Calculated properties

crystal & symmetry & theory & remark & result & lab value \\
\hline
cubic nickelous iodide & Fd$\bar{3}$m & r2SCAN+rVV10 & - & largest atomic moment 1.40 μB; magnetisation 0.00 T; lead of parallel spins over the best other order -9 meV per magnetic atom & NiI2 (R-3m): ordered moment = 1.6 μB (for Ni, 4.2 K, neutron diffraction) \\
MnCoB8 & P2/m & r²SCAN & - & largest atomic moment 0.79 μB; magnetisation 0.29 T; size of the spin polarisation at Fermi level 25 %; lead of parallel spins over the best other order 8 meV per magnetic atom & - \\
monoclinic Ba$_{2}$CoSe$_{4}$ & P2/m & r2SCAN+rVV10 & - & largest atomic moment 2.16 μB; magnetisation 0.00 T; lead of parallel spins over the best other order -200 meV per magnetic atom & - \\
cubic Mn$_{2}$GaN$_{4}$ & Fd$\bar{3}$m & r²SCAN & - & largest atomic moment 2.57 μB; magnetisation 0.85 T; size of the spin polarisation at Fermi level 100 %; lead of parallel spins over the best other order 89 meV per magnetic atom & - \\
KCr(SO4)2 & P-3 & r2SCAN+U & the magnetic order is undecided & largest atomic moment 2.44 μB; magnetisation 0.22 T; lead of parallel spins over the best other order 0.0 meV per magnetic atom & saturation moment per atom = 0.25 μB (powder, 1.8 K, magnetisation against field) \\
monoclinic V$_{4}$O$_{7}$F & Cm & r2SCAN+U & - & largest atomic moment 1.39 μB; magnetisation 0.47 T; lead of parallel spins over the best other order 18 meV per magnetic atom & - \\
rhombohedral MgFeTi$_{2}$O$_{6}$ & R3 & PBE & - & largest atomic moment 3.27 μB; magnetisation 0.44 T; size of the spin polarisation at Fermi level 100 %; lead of parallel spins over the best other order 5 meV per magnetic atom & - \\
orthorhombic CoNiB & Fmmm & r²SCAN & - & largest atomic moment 1.48 μB; magnetisation 0.00 T; size of the spin polarisation at Fermi level 0.0 %; lead of parallel spins over the best other order -44 meV per magnetic atom & - \\
orthorhombic WMnBe & Cmcm & r²SCAN & - & largest atomic moment 2.45 μB; magnetisation 0.00 T; size of the spin polarisation at Fermi level 0.0 %; lead of parallel spins over the best other order -157 meV per magnetic atom & - \\
orthorhombic ZnNi$_{3}$Fe$_{2}$O$_{8}$ & Imm2 & r²SCAN & - & largest atomic moment 3.78 μB; magnetisation 0.82 T; size of the spin polarisation at Fermi level 100 %; lead of parallel spins over the best other order -130 meV per magnetic atom & - \\
orthorhombic CoAsO$_{4}$ & Cmcm & r2SCAN+U & - & largest atomic moment 2.98 μB; magnetisation 0.00 T; lead of parallel spins over the best other order -25 meV per magnetic atom & - \\
triclinic NaMn$_{2}$F$_{6}$ & P1 & r2SCAN+U & the magnetic order is undecided & largest atomic moment 3.87 μB; magnetisation 0.87 T; size of the spin polarisation at Fermi level 100 %; lead of parallel spins over the best other order 4 meV per magnetic atom & - \\
L12 Ni$_{3}$Pd & - & r²SCAN & - & largest atomic moment 0.88 μB; magnetisation 0.67 T; size of the spin polarisation at Fermi level 78 %; lead of parallel spins over the best other order 89 meV per magnetic atom & Ni0.75Pd0.25 (alloy, Fm-3m): saturation moment per atom = 0.59 μB \\
orthorhombic potassium monoferrite & C222 & r2SCAN+U & - & largest atomic moment 3.70 μB; magnetisation 0.00 T; lead of parallel spins over the best other order -306 meV per magnetic atom & KFeO2 (Pbca): ordered moment = 3.91 μB (for Fe, neutron powder diffraction) \\
monoclinic MnVF$_{5}$ & C2/c & r²SCAN & - & largest atomic moment 4.15 μB; magnetisation 0.00 T; lead of parallel spins over the best other order -1 meV per magnetic atom & - \\
orthorhombic TiRuO$_{4}$ & Pbcn & r2SCAN+U & - & largest atomic moment 0.98 μB; magnetisation 0.00 T; lead of parallel spins over the best other order -156 meV per magnetic atom & - \\
MnFeGaO4 & Imma & r²SCAN & - & largest atomic moment 3.87 μB; magnetisation 0.00 T; lead of parallel spins over the best other order -203 meV per magnetic atom & MnFeGaO4 (spinel, Fd-3m): saturation moment per atom = 0.0786 μB (slowly cooled) \\
Mn4OF6 & P42/nmc & r²SCAN & - & largest atomic moment 4.13 μB; magnetisation 0.00 T; lead of parallel spins over the best other order -43 meV per magnetic atom & - \\
tetragonal Rb$_{4}$Mn$_{3}$Cl$_{4}$F$_{8}$ & I4/mmm & r2SCAN+rVV10 & the magnetic order is undecided & largest atomic moment 4.17 μB; magnetisation 0.08 T; lead of parallel spins over the best other order -60 meV per magnetic atom & - \\
rhombohedral Mn$_{3}$WO$_{6}$ & R3 & r2SCAN+U & - & largest atomic moment 4.19 μB; magnetisation 0.51 T; lead of parallel spins over the best other order -33 meV per magnetic atom & ordered moment = 4.4 μB (Ni3TeO6-type, for Mn, 5 K, neutron powder diffraction) \\
tetragonal KMn$_{3}$CuP$_{3}$ & P4/nmm & r²SCAN & - & largest atomic moment 3.60 μB; magnetisation 0.00 T; size of the spin polarisation at Fermi level 0.0 %; lead of parallel spins over the best other order -353.5 meV per magnetic atom & - \\
orthorhombic LiNi$_{2}$F$_{6}$ & Cmmm & r2SCAN+U & the magnetic order is undecided & largest atomic moment 1.55 μB; magnetisation 0.25 T; size of the spin polarisation at Fermi level 100 %; lead of parallel spins over the best other order -2 meV per magnetic atom & - \\
tetragonal Co$_{2}$PdPt$_{2}$ & I4mm & r²SCAN & - & largest atomic moment 2.23 μB; magnetisation 0.89 T; size of the spin polarisation at Fermi level 55 %; lead of parallel spins over the best other order 22 meV per magnetic atom & - \\
tetragonal YTiGe & I4/mmm & r²SCAN & - & largest atomic moment 0.99 μB; magnetisation 0.34 T; size of the spin polarisation at Fermi level 42 %; lead of parallel spins over the best other order 88 meV per magnetic atom & - \\